First-principles data

According to N12, cubic SrCaAuBi [F4̄3m, no. 216] has an aggregate compressional wave velocity VP of 3.021 km s⁻¹, a transverse acoustic velocity vT in polycrystalline form of 1.715 km s⁻¹ and a ΘD (elastic) of 185.1 K. At the PET-OMAD-S (machine-learned potential) level, orthorhombic Be₄CdSSe₄ [Imm2, no. 44] (remark: without LO-TO splitting) shows a highest Γ-point phonon frequency of 554 cm^-1. At the hybrid DFT (HSE06) level, AcInF6 [R-3m] (at 8 GPa) shows a computed E_gap of 7.66 eV. According to DFT-PBEsol, Al4P3As [Amm2] has an atomic volume of 21.0 A^3/atom. According to hybrid DFT (HSE06), rhombohedral K₄ZnSb₂ [R3̄m, no. 166] has a frequency of the lowest Γ-point optical mode (negative values denote imaginary frequencies) of 25.45 cm^-1. At the hybrid DFT (HSE06) level, V3WSi2 [Fmm2] shows a density of states within about 0.2 eV of the Fermi energy of 0.474 states/eV per atom, a Voigt–Reuss–Hill shear modulus of 120.6 GPa, a polycrystalline Young's modulus (Hill) of 308.8 GPa, a Poisson's ratio (Voigt–Reuss–Hill average) of 0.281, an aggregate compressional wave velocity VP of 6.961 km s⁻¹ and a transverse acoustic velocity vT in polycrystalline form of 3.843 km s⁻¹. According to DFT (r2SCAN), monoclinic Ta₂Nb₄Mo₃W₃ [Cm, no. 8] has a formation enthalpy of -0.07 eV atom⁻¹. At the hybrid DFT (HSE06) level, tetragonal ordered YHfGe₀.₅Si₀.₅ [P4mm, no. 99] shows a density of states within about 0.2 eV of the Fermi energy of 0.562 states/eV per atom. At the mBEEF level, VPd3 [Fmmm] shows a density of states within about 0.4 eV of the Fermi energy of 0.938 states/eV per atom, a spin polarization near the Fermi level of 35.45 % and a largest atomic spin magnetic moment of 1.840 μB. According to hybrid DFT (HSE06), tetragonal LiCu₂SbS₄ [I4̄, no. 82] has a computed E_gap of 1.50 eV. According to TPSS, tetragonal ordered Ga₀.₆Al₀.₄N [I4̄m2, no. 119] (at 2 GPa) has a computed lowest direct bandgap of 2.496 eV. Experiment gives Ga0.6Al0.4N (alloy, wurtzite, P63mc) a band gap of 4.22 eV (film, 295 K, optical transmission). At the hybrid DFT (HSE06) level, hexagonal PdSn [P6₃/mmc, no. 194] shows a computed E_gap of 0.00 eV. When PdSn (B31, Pnma) is measured, the band gap is 0 eV (a metal, no gap). At the DFT-PBEsol level, tetragonal ordered Cd₀.₈Hg₀.₂Se [I4̄, no. 82] shows a frequency of the lowest Γ-point optical mode (negative values denote imaginary frequencies) of 34.56 cm^-1, a direction-averaged lattice contribution to the thermal conductivity at 300 K of 2.330 W/mK, a κ_lat ⊥ c at 300 K of 2.392 W/mK and a directionally averaged lattice thermal conductivity at 300 K without isotope scattering of 2.346 W/mK. According to r²SCAN+rVV10, black orthorhombic caesium lead iodide (-0.8% uniaxial strain along [100]) has an atomic volume of 44.3 A^3/atom. When unstrained CsPbI3 (Pnma) is measured, the volume is 44.51 Å³/atom (295 K, diffraction). According to PBEsol+DMFT, TiSiC2 [P-4m2] (at 4.5 GPa) has a maximum long-time d-shell magnetic moment in the paramagnetic phase of 0.047 μB and a max. d-shell μ_inst of 1.443 μB. At the SOGGA level, orthorhombic W₂VB₄ [Immm, no. 71] shows a formation enthalpy of -0.60 eV atom⁻¹. At the SevenNet-l3i5 (machine-learned potential) level, orthorhombic ordered Mg₀.₇₅Hg₀.₂₅S [Cmmm, no. 65] shows an atomic volume of 19.1 A^3/atom. At the hybrid DFT (HSE06) level, tetragonal Sr₂ScAgO₄ [P4/mmm, no. 123] shows a computed lowest direct bandgap of 3.293 eV. At the BEEF-vdW level, triclinic In₅SnBiSb₂Te [P1, no. 1] shows an atomic volume of 39.0 A^3/atom. At the DFT-PBEsol level, rhombohedral Ti₂InS [R3m, no. 160] shows a single-crystal elastic constant C13 of 80.71 GPa, a single-crystal elastic constant C33 of 185.4 GPa, a single-crystal elastic constant C44 of 81.21 GPa, an unscreened plasma energy averaged over polarisation directions of 3.191 eV, an intraband plasma energy for polarisation parallel to the basal plane of 3.643 eV and a Drude plasma energy ħω_p along the c axis of 2.001 eV. According to evGW0@r²SCAN, MgGeAs2 [I-42d] has a computed E_gap of 1.75 eV. At the DFT (LDA) level, rhombohedral nickel cyanamide [R3̄m, no. 166] (-3% biaxial strain in the (0001) plane) shows a largest atomic spin magnetic moment of 1.057 μB. At the DFT (r2SCAN) level, tetragonal RuRhPt₂ [P4/mmm, no. 123] shows a formation enthalpy of 0.04 eV atom⁻¹. At the DFT (r2SCAN) level, Pt2Cu3 [R-3m] (+1.2% biaxial strain in the (0001) plane) (remark: without LO-TO splitting) shows a highest Γ-point phonon frequency of 250 cm^-1. According to r²SCAN+rVV10, orthorhombic HfIrCu [Cmcm, no. 63] (-0.75% biaxial strain in the (010) plane) has an atomic volume of 15.8 A^3/atom. According to PET-OMat-S (machine-learned potential), Zn3HgSe2STe [Pm] has a Voigt–Reuss–Hill shear modulus of 21.65 GPa, a polycrystalline Young's modulus (Hill) of 56.62 GPa, a largest normal-mode wavenumber at the simulation cell's Brillouin-zone center of 244.2 cm^-1, a ΔE_mix vs. Pm Hg₄Se₂STe and Pm Zn₄Se₂STe of 21.63 meV/atom, a Poisson's ratio (Voigt–Reuss–Hill average) of 0.308 and an aggregate compressional wave velocity VP of 3.688 km s⁻¹. According to HSE06+D3(BJ), Mo2ReSSe5 [Cm] (-2.4% biaxial strain in the (001) plane, other dimensions held) has a computed E_gap of 0.00 eV. At the DFT-PBEsol level, tetragonal SrCdZn [P4/nmm, no. 129] (remark: without LO-TO splitting) shows a highest Γ-point phonon frequency of 139 cm^-1. At the GW (G₀W₀@r²SCAN) level, monoclinic ordered AgGaSe₀.₅S₀.₅Te [C2, no. 5] (+1% biaxial strain in the (001) plane, other dimensions held) shows a computed lowest direct bandgap of 1.400 eV. At the DFT (LDA) level, orthorhombic ordered CuIn₀.₅Ga₀.₅SeS [Fmm2, no. 42] shows an atomic volume of 20.8 A^3/atom. According to M11-L, Sc3S2 [R-3m] (+4.5% shear strain between [11-20] and [0001]) (remark: doubtful: the run may have ended in a false, metastable or unconverged electronic or spin state) has a density of states within about 0.2 eV of the Fermi energy of 0.583 states/eV per atom. At the DFT-PBEsol level, tetragonal InB₃As₄ [P4̄m2, no. 115] shows a density of states within about 0.2 eV of the Fermi energy of 0.071 states/eV per atom.